Computed values

## CsHTe in P2_1/m, no. 11
SG4 results
remark: doubtful
electron band mass: 0.69 m_0

## CsRbHfCl4Br2 in I-4m2, no. 119
DFT-PBEsol results
Debye temperature derived from elastic moduli: 129.8 K

## Mn2OsSi in Pmmm, no. 47, +2.4% biaxial strain parallel to (100)
MACE-MPA-0 (machine-learned potential) results
remark: without LO-TO splitting
highest Γ-point phonon frequency: 286 1/cm

## Mo3Cu in P2/m, no. 10
DFT-PBEsol results
B_0: 245 GPa

## ordered In0.5Ga0.5Sb in R3m, no. 160
PET-OMAD-S (machine-learned potential) results
isotropic average of the lattice thermal conductivity tensor at 300 K: 7.652 W/m-K
in-plane (⊥ c) lattice thermal conductivity at 300 K: 8.441 W/m-K
direction-averaged lattice contribution to the thermal conductivity at 300 K with every element isotopically pure: 7.708 W/m-K
experimental value: In0.5Ga0.5Sb (alloy, F-43m): thermal conductivity = 0.053 W/(cm K) (polycrystal, 300 K)

## TlInCd2F4Cl2 in I4mm, no. 107
DFT-r2SCAN results
static dielectric constant ε_0: 23

## MgPdZn2 in I4/mmm, no. 139
DFT-PBEsol results
elastic stiffness constant C13: 78.18 GPa
elastic stiffness constant C33: 162.2 GPa
elastic stiffness constant C44: 75.06 GPa
orientationally averaged unscreened plasma frequency: 6.696 eV
basal-plane Drude plasma energy ħω_p: 7.329 eV
intraband plasma energy for polarisation parallel to the c axis: 5.202 eV

## CrAs2 in C2/m, no. 12, uniaxially strained by +3% along [001]
DFT-HSE06 results
calculated E_g: 0.0 eV

## zinc-blende MgSe, external pressure of 0.5 GPa
r2SCANh results
calculated minimum direct band gap: 3.927 eV
experimental value: MgSe (zinc blende, F-43m) at ambient pressure: band gap = 4.05 eV (300 K)

## NaTlCdTe2 in C2/m
DFT-PBEsol results
remark: without LO-TO splitting
highest Γ-point phonon frequency: 168 1/cm

## LiYSn2 in I4/mmm, no. 139
DFT-PBEsol results
Debye temperature derived from elastic moduli: 232.5 K

## Mg2La2Pd in I4/mmm, no. 139, +3% biaxial strain parallel to (001)
DFT-HSE06 results
remark: without LO-TO splitting
highest Γ-point phonon frequency: 207 1/cm

## γ-FeSi2
MACE-MPA-0 (machine-learned potential) results
E_form: -0.3 eV/atom
experimental value: FeSi2 (β-lebeauite, Cmce): formation enthalpy = -19.4 kcal/mol (298 K)

## MgSc2SnO6 in R3, no. 146, external pressure of 12 GPa
DD-r2SCANH results
calculated E_g: 7.2 eV

## Ge7C in Amm2, no. 38
DFT-r2SCAN results
a: 3.834 Å
b-axis length: 7.666 Å
lattice constant c: 10.87 Å
D_calc: 5.409 g/cm^3
mean nearest-neighbour (NN) spacing: 2.239 Å

## Pt2Co4AlGa5 in I4/mmm
DFT-HSE06 results
volume per atom: 13 A^3/atom

## Ba2HFI2 in P-4m2, no. 115
DD-r2SCANH results
calculated minimum direct band gap: 5.610 eV

## Ba2In2O5 in Ima2, no. 46, +1% biaxial strain parallel to (001)
DFT-r2SCAN results
volume per atom: 17 A^3/atom
experimental value: unstrained Ba2In2O5 (Ima2): volume = 16.97 Å³/atom (diffraction)

## CoAsS4 in C2/m, no. 12
DFT-r2SCAN results
electron band mass: 2.13 m_0

## TiPd2 in I4/mmm, -2% uniaxial strain along [001]
MEAM (force field) results
lowest Γ-point phonon frequency excluding acoustic modes (imaginary reported as negative): 166.4 1/cm

## In3GaAlSb5 in Cm, no. 8
PET-OMat-S+D3(BJ) (machine-learned potential) results
volume per atom: 32 A^3/atom

## Y2In2GaN5 in R-3m, no. 166
DFT-r2SCAN results
hole effective mass (harmonic mean over directions): 0.675 m_0

## In4Ga3As7 in R3m, no. 160
HISS results
calculated minimum direct band gap: 0.741 eV

## ordered Mo0.75W0.25O3 in P1, no. 1, +3% biaxial strain parallel to (001), zero out-of-plane strain
DFT-r2SCAN results
remark: without LO-TO splitting
highest Γ-point phonon frequency: 1033 1/cm

## VPd7 in I4/mmm, no. 139, uniaxially strained by +2% along [110]
DFT-PBEsol results
DOS within ~0.2 eV of E_F: 1.006 states/eV per atom
strain energy: 3.698 meV atom⁻¹
axial stress under uniaxial loading (tensile positive): 4.051 GPa

## GaGeSbSe4 in R3m, no. 160
DFT (LDA) results
remark: doubtful: it includes the strain energy of another functional's geometry
E_form: -0.3 eV/atom

## CaInAlCl2F4 in C2, no. 5
DFT-r2SCAN results
average nearest-neighbor distance for fluorine atoms: 1.786 Å
average nearest-neighbor distance for chlorine atoms: 2.418 Å

## Cu2SbNS8 in C2, no. 5
HSE06+D3(BJ) results
E_form: 0.2 eV/atom

## ordered AgGe0.5Sn0.5 in P4/mmm, no. 123
MACE-MPA-0 (machine-learned potential) results
B_0: 61 GPa

## Ge3N2O3 in Cmcm, no. 63
DFT-r2SCAN results
remark: without LO-TO splitting
highest Γ-point phonon frequency: 894 1/cm

## YPt2Pd in P4/mmm, no. 123
PET-OMat-S (machine-learned potential) results
remark: without LO-TO splitting
highest Γ-point phonon frequency: 188 1/cm

## La3LuO6 in P3m1
DFT-HSE06 results
calculated E_g: 5.4 eV